Simulation summary

BN (boron nitride) [#194] (initial structure: NiAs type) was studied in GFN1-xTB (tight binding), where its volume equals 5.6 Å³/atom. In the lab, BN (F-43m) shows a volume of 5.91 Å³/atom (diffraction). Within PBE+U, Mn3CuV2O9 [P3c1] is found to have a volume of 11.2 Å³/atom. ScCuCs₂Cl₆ [#164] was studied in PBE+U, where its volume equals 29.8 Å³/atom. Within PET-MAD-S 1.6+D3(BJ) (machine-learned potential), H [I4/mmm] (+1.2% uniaxial strain along [001]) is found to have a volume of 14.2 Å³/atom. Within SevenNet-l3i5+D3(BJ) (machine-learned potential), Cd₄PbS₄Se [#119] (-3% (100) biaxial strain) is found to have a volume of 27.1 Å³/atom. Within rev-vdW-DF2, clausthalite (lead selenide) (uniaxial strain ε = +3% along [110]) is found to have a volume of 29.7 Å³/atom. In the lab, unstrained PbSe (Fm-3m) shows a volume of 28.45 Å³/atom (120 K, diffraction). Within SevenNet-0+D3(BJ) (machine-learned potential), W2S3Se [P-3m1] (+1.2% biaxial strain in the (0001) plane) is found to have a volume of 18.5 Å³/atom. InAlSb2 [P-4m2] was studied in PBEsol, where its volume equals 31.7 Å³/atom. Au₄C₃ [#166] (pressure: 5 GPa) was studied in PET-OMat-S (machine-learned potential), where its volume equals 14.3 Å³/atom. Within PBE, NbTaK₂O₆ [#123] is found to have a volume of 13.0 Å³/atom. SnHf₃O₈ [#38] was studied in r2SCAN, where its volume equals 11.2 Å³/atom. L12 GaFe₃ was studied in MACE-MPA-0 (machine-learned potential), where its volume equals 12.3 Å³/atom. Experimentally, GaFe3 (Pm-3m) has a volume of 12.67 Å³/atom (diffraction). VGaC₂ [#8] (+1.5% (001) biaxial strain) was studied in PET-OMAD-S (machine-learned potential), where its volume equals 12.0 Å³/atom. ZnS (zinc sulphide) [#136] was studied in PET-OMat-S (machine-learned potential), where its volume equals 21.2 Å³/atom. Measurements on ZnS (8-layer polytype, P63mc) find a volume of 19.71 Å³/atom (diffraction). PtHf₃Si₄ [#6] was studied in PBEsol, where its volume equals 16.4 Å³/atom. Within PBE, MgCdZn3Se5 [R3m] is found to have a volume of 25.4 Å³/atom. Within PBE, Zn₂Mg₂CaBa [#38] is found to have a volume of 26.6 Å³/atom. Within MACE-MPA-0 (machine-learned potential), SnAl₂BaO₆ [#123] is found to have a volume of 11.3 Å³/atom. PdCo₃Si₄ [#146] was studied in SevenNet-l3i5 (machine-learned potential), where its volume equals 11.7 Å³/atom. NbTaTi₂O₈ [#6] was studied in PBEsol, where its volume equals 11.1 Å³/atom. Within PET-OMat-S (machine-learned potential), Cd₂MgO₃ [#156] is found to have a volume of 15.4 Å³/atom. SiGe [#1] (pressure: 2.5 GPa) was studied in Tersoff (force field) (remark: doubtful: it relaxed to a cell whose proportions differ from the given one's by over 8%), where its volume equals 18.8 Å³/atom. zinc-blende HfC [F-43m] was studied in PBEsol, where its volume equals 15.8 Å³/atom. Within PBEsol, Mg2SeS [P63mc] is found to have a volume of 24.3 Å³/atom.